Calculated properties

Within PET-OMat-S (machine-learned potential), tetragonal ordered In0.5Al0.5Se [P4/mmm] is found to have a bulk modulus K of 45 GPa.
Within LDA, tetragonal BaPbO2 [P4/mmm] (fixed BaCaO2 cell) is found to have a bulk modulus K of 135 GPa.
tetragonal LaYAgAl [P4mm] was studied in PET-OMat-S (machine-learned potential), where its bulk modulus K equals 54 GPa.
monoclinic ordered Hg0.4Mg0.6Se0.6Te0.4 [Cm] was studied in MACE-MPA-0 (machine-learned potential), where its bulk modulus K equals 37 GPa.
Within SevenNet-l3i5 (machine-learned potential), tetragonal ordered Ca3Sn0.5Si0.5O [P4/mmm] is found to have a bulk modulus K of 61 GPa.
Within PBEsol, tetragonal Cs2CdGeO4 [I-4] is found to have a bulk modulus K of 54 GPa.
Within SOGGA, cubic Ru3GaC [Pm-3m] is found to have a bulk modulus K of 286 GPa.
As measured, TiOBr (Pmmn) has a bulk modulus of 33.7 GPa (orthorhombic layered oxyhalide, ambient-pressure phase, 300 K, synchrotron x-ray powder diffraction). orthorhombic TiOBr [Pmmn] was studied in r²SCAN+rVV10, where its bulk modulus K equals 43 GPa.
tetragonal LaPt2Ni [P4/mmm] was studied in r²SCAN, where its bulk modulus K equals 142 GPa.
monoclinic Ca3MgW4O16 [C2] was studied in MACE-MPA-0 (machine-learned potential), where its bulk modulus K equals 94 GPa.
Within LDA, orthorhombic Ba3CdO4 [Cmmm] is found to have a bulk modulus K of 73 GPa.
Within HSE06, TaRu2Al5 [I4/mmm] (at 6 GPa) is found to have a bulk modulus K of 180 GPa.
Within PBEsol, tetragonal LiHg2AlSe4 [I-4] is found to have a bulk modulus K of 44 GPa.
trigonal Sr2CoZnO2S2 [P3m1] was studied in MACE-MPA-0 (machine-learned potential), where its bulk modulus K equals 57 GPa.
hexagonal Fe6AlSi [P-6m2] was studied in PET-OMat-S (machine-learned potential), where its bulk modulus K equals 152 GPa.
InPt5Pd2 [I4/mmm] was studied in MACE-MPA-0 (machine-learned potential), where its bulk modulus K equals 192 GPa.